| crystal | space group | system | lab value | functional | remark | result |
|---|---|---|---|---|---|---|
| AgCd2InS4 | Cm | - | - | r2SCAN+rVV10 and r2SCAN | - | m* (hole polaron) 1.1 m_e |
| GaAuPd2 | P4/mmm | 197Au Mössbauer spectroscopy | - | r2SCAN | - | Au quadrupole splitting -1.85 mm/s; main component Vzz of the EFG tensor at Au -17.4 ×10²¹ V/m²; ηQ(Au) 0.00 |
| RhTe(10-10)/PbSe(100) interface | - | - | - | r2SCAN+rVV10 with HSE06 band edges | this method failed a lab check: a barrier's change between two metals on one substrate | electron barrier height 0.24 eV; hole barrier height -0.09 eV |
| IrPd2Te2 | Ibam | - | - | r2SCAN | - | absolute value of the nuclear quadrupole coupling constant of iridium 124 MHz; highest Ir NQR frequency 69.4 MHz |
| barium selenate (BaSeO4) | I41/a | temp. 300 K | - | r2SCAN | - | 90% thermal conductivity accumulation frequency at 100 nm grain size 161 cm⁻¹ |
| orthorhombic perovskite BaTiO3(100) on a SrBi2Ta2O9(100) substrate | - | - | - | r2SCAN+rVV10 with HSE06 band edges | - | valence-band edge of the film above that of the substrate -0.06 eV; conduction-band edge of the film above that of the substrate -0.29 eV |
| InPd9Cr2 | P4/mmm | - | - | r2SCAN+SOC | - | μ_orb of Cr (spins ∥ c) 0.017 μB; Cr orbital magnetic moment (spin quantization axis along a) 0.016 μB |
| CoFe8 | I4/mmm | - | - | r2SCAN+SOC | - | magnetic anisotropy energy density 0.052 MJ/m³; E_MCA 0.0038 meV per magnetic atom |
| Pt2BaGe | Pmmn | - | - | r2SCAN | - | main component Vzz of the EFG tensor at Pt 30.5 ×10²¹ V/m²; ηQ(Pt) 0.15 |
| CuBiO2 | C2/m | p-type conduction | - | HSE06+SOC | - | peak relaxation-time-normalized power factor at 300 K 20 ×10¹⁰ W/(m K² s); peak relaxation-time-normalized power factor at 600 K 29 ×10¹⁰ W/(m K² s); peak relaxation-time-normalized power factor at 900 K 38 ×10¹⁰ W/(m K² s) |
| IrSb3(110) on a CaZn2P2(10-11) substrate | - | - | - | r2SCAN+rVV10 with HSE06 band edges | - | valence-band edge of the film above that of the substrate 0.26 eV; conduction-band edge of the film above that of the substrate -0.54 eV |
| ScSr3P3 | P21/c | Sc-site vacancy (V_Sc) | - | r2SCAN+rVV10 with HSE06 band edges | - | unpaired electron count at charge +3 0.00; unpaired electron count at charge +1 0.00; unpaired electron count at charge -2 1; unpaired electron count at charge -3 0.00 |
| kermesite (antimony oxysulfide) | - | Te replacing Sb (Te_Sb), Wyck. 2i, x/a = 0.04, y/b = 0.67, z/c = 0.13 | - | r2SCAN+rVV10 with HSE06 band edges | further charges may be stable | (+/0) defect level below the bottom of the conduction band 0.14 eV |
| lithium iridate (Li2IrO3) | P-1 | - | Li2IrO3 (C2/m): band gap = 0.34 eV (optical conductivity onset) | HSE06 | - | calculated band-gap energy 1.59 eV |
| Cu2ZnSiTe3S | Cm | - | - | r2SCAN | - | Cu root mean square displacement (1D RMSD) at 298 K 0.123 angstrom; Zn root mean square displacement (1D RMSD) at 298 K 0.117 angstrom; Si root mean square displacement (1D RMSD) at 298 K 0.092 angstrom; Te root mean square displacement (1D RMSD) at 298 K 0.096 angstrom; S root mean square displacement (1D RMSD) at 298 K 0.096 angstrom |
| trilithium heptaphosphide (Li3P7) | P212121 | - | - | r2SCAN+SOC | - | undoped conductivity σ along lattice vector a divided by scattering time τ at 900 K 3.1e-05 ×10¹⁸ per Ω m s; b-axis electrical conductivity per relaxation time σ/τ of the undoped material at 900 K 1.3e-05 ×10¹⁸ per Ω m s; intrinsic c-axis conductivity per unit relaxation time (σc/τ) at T = 900 K 1.5e-05 ×10¹⁸ per Ω m s |
| Cu2Na3RbP2 | Pm | - | - | r2SCAN shifted to the HSE06 gap | - | absorption coefficient at 589 nm from direct transitions 16 per μm |
| Hf2N2Se | P63/mmc | - | - | HSE06+SOC | - | thermopower of the undoped material at 600 K assuming DOS-proportional scattering -460 μV K⁻¹; thermopower of the undoped material at 900 K assuming DOS-proportional scattering -378 μV K⁻¹ |
| Nb8Fe2PdSb4 | I-42m | - | - | r2SCAN | With all its spins parallel, the crystal lies 13 meV per spin above this order in r2SCAN, which is far less than in the model. So its spins don't follow the model, and none of these values can be relied on | AFM–PM transition temperature TN 283 K; TMF 354 K; Curie-Weiss temperature θCW -181 K; bandwidth of spin-wave excitations 91 meV; largest spin-wave velocity 38 km s⁻¹ |
| amorphous As8Se64Te28 | - | - | - | r2SCAN+rVV10 | - | energy of formation 0.061 eV atom⁻¹ |
| hexagonal C(0001)/CsPbF3(110) interface | - | - | - | r2SCAN+rVV10 with HSE06 band edges | this method failed a lab check: a barrier's change between two metals on one substrate | electron barrier height 2.08 eV |
| hexagonal-diamond germanium | - | p-type conduction | - | HSE06+SOC | - | thermoelectric power (TEP) at 600 K with doping of 1e+18 per cubic centimetre 142 μV K⁻¹; thermoelectric power (TEP) at 600 K with doping of 1e+19 per cubic centimetre 248 μV K⁻¹; thermoelectric power (TEP) at 600 K with doping of 1e+20 per cubic centimetre 121 μV K⁻¹ |
| Cs2CrTe3O12 | R-3m | - | - | r2SCAN+SOC | - | orbital moment of Cr with magnetisation in the [0.13 0.25 1] direction -0.045 μB; Cr orbital magnetic moment (spin quantization axis along a) -0.036 μB |
| Ir5W4Ta | P4/mmm | - | - | r2SCAN | - | main component Vzz of the EFG tensor at Ta -2.42 ×10²¹ V/m²; absolute value of the nuclear quadrupole coupling constant of tantalum 186 MHz; highest Ta NQR frequency 39.8 MHz |